Calculated properties

HSE06 gives rocksalt rubidium bromide (space group Fm3̄m) (r2SCAN+rVV10 optimized structure) a computed bandgap energy of 5.5 eV. Measurements on it find a band gap of 7.4 eV (rocksalt).

PBE0 gives α-bismuth oxide (space group P2₁/c) (single point on the r2SCAN geometry) a computed minimum direct band gap of 4.28 eV. When Bi2O3 (β, tetragonal, P-421c) is measured, the band gap is 2.58 eV.

PBE+D3 gives Mo₃Sb₇ (molybdenum antimonide) (space group Im3̄m) a V/N of 22 Å3/atom.

vdW-DF3-opt2 gives pyrite cobalt disulfide a spin moment of cobalt of 0.84 μB. In the lab, it shows an ordered moment of 0.882 μB (pyrite type, single crystal, for Co, 20 K, unpolarised neutron diffraction).

PBE0 predicts that Tl₃VS₄ (thallium vanadium sulfide) (space group I4̄3m) has a computed bandgap energy of 3.6 eV. In experiments on it, the band gap is 1.76 eV (cubic, photoconductivity).

LC-ωPBE gives In₂HgTe₄ (space group I4̄2m) (r2SCAN+rVV10 optimized structure) a computed minimum direct band gap of 5.37 eV. Experiment gives it a band gap of 0.9 eV (defect stannite, single crystal, 300 K, direct, E perpendicular to c, electroreflectance).

r²SCAN0 predicts that anglesite (lead sulfate) (remark: of the electrons alone, at long wavelengths) has a n of 1.81 and a linear birefringence of 0.0177. Experimentally, it has a refractive index of 1.88 (at 589 nm) and a size of the birefringence of 0.017 (anglesite, single crystal, at 589 nm).

PBEsol predicts that Cs₂CrO₄ (cesium chromate) (space group Pnma) has a computed bandgap energy of 3.2 eV.

rev-vdW-DF2 gives Tl₃AsSe₃ (thallium arsenic selenide) (space group R3m) a computed bandgap energy of 0.5 eV. When it is measured, the band gap is 1.3 eV.

r²SCAN+rVV10 gives SnF4 (space group I4/mmm) an enthalpy of formation of -2.7 eV atom⁻¹. Experiment gives it a formation enthalpy of -2.463 eV/atom (298.15 K).

revPBE gives CdEr₂S₄ (space group Fd3̄m) a V/N of 26 Å3/atom. Experiment gives it a volume of 24.42 Å³/atom (diffraction).

HSE06 predicts that Ag₂KPS₄ (space group I4̄2m) has an enthalpy of formation of -0.6 eV atom⁻¹.

PBEsol predicts that Zn₃P₂S₈ (space group P4̄n2) has a computed minimum direct band gap of 2.21 eV. Experiment gives it a band gap of 3.12 eV (optical).

MS2 gives Li2PbGeS4 (space group I-42m) a V/N of 21 Å3/atom.

revPBE gives B2 RhHo (remark: 4f moments left out) a magnetic moment of 0.0 μ_B/atom.

AM05 predicts that chalcopyrite silver gallium selenide has a bulk modulus B of 57 GPa. As measured, it has a bulk modulus of 65 GPa (chalcopyrite).

vdW-DF3-opt2 predicts that rocksalt europium sulfide (remark: the same as its TO mode, since it is a metal in this method) has a zone-center LO phonon frequency of 216 cm^-1. In the lab, it shows a zone-centre LO phonon of 266.5 cm⁻¹ (cubic, IR measurement).

PET-OMat, harmonic, on a structure that the potential relaxed and DFT didn't gives cubic perovskite potassium tantalate (remark: without LO-TO splitting) an ω_max(Γ) of 509 cm^-1. Experiment gives KTaO3 (Pm-3m) a highest zone-centre phonon of 543 cm⁻¹ (powder, 300 K, infrared reflectivity).

AM05 gives epsilon-cobalt monosilicide a G (polycrystalline average) of 133 GPa, an E_iso of 339 GPa, a polycrystalline Poisson's ratio ν of 0.272, an elastic modulus C11 of 423 GPa, an elastic modulus C12 of 160 GPa and an elastic modulus C13 of 160 GPa. In the lab, it shows a C11 of 345.3 GPa (single crystal, 300 K) and a C12 of 133.2 GPa (single crystal, 6.5 K, sound velocities).

HSE06 predicts that Pb₅S₂I₆ (space group C2/m) has a lattice parameter a of 14.878 Å, a unit-cell parameter b of 4.477 Å, a lattice parameter c of 14.935 Å and a ∠(a, c) of 98.87 degrees. As measured, it has a = 14.338, b = 4.437, c = 14.552 Å (single crystal, single-crystal X-ray diffraction, on the paper's own axes).

revPBE+D3 gives D022 VNi3 (space group I4/mmm) a lattice parameter a of 3.470 Å and a lattice parameter c of 7.087 Å. In the lab, VNi3 (I4/mmm) shows a = 3.522, c = 7.184 Å (diffraction).

vdW-DF2 gives Cr₂(SO₄)₃ (chromium(III) sulfate) (space group R3̄) a V/N of 13 Å3/atom. In experiments on it, the volume is 12.30 Å³/atom (diffraction).

PBE+D3 gives magnetite (Fe3O4) (space group Fd-3m) (remark: D3 may have made this false) a longitudinal sound speed c_l of 6.83 km s⁻¹, a transverse sound velocity of 3.20 km s⁻¹ and a Debye characteristic temperature of 492 K. Measurements on Fe3O4 (Fd-3m) find a longitudinal speed of sound of 7157 m/s (magnetite, inverse spinel, single crystal, isotropic aggregate average from single-crystal constants, GHz ultrasonic interferometry), a transverse speed of sound of 3407 m/s (magnetite, inverse spinel, single crystal, isotropic aggregate average from single-crystal constants, GHz ultrasonic interferometry) and a Debye temperature of 334 K (300 to 800 K, effective value for Fe on tetrahedral A site only, from recoil-free fraction, Mössbauer line areas).

HSE06+D3 predicts that PrFe4P12 (space group Im-3) has a V/N of 13 Å3/atom. Experiment gives it a volume of 14.03 Å³/atom (diffraction).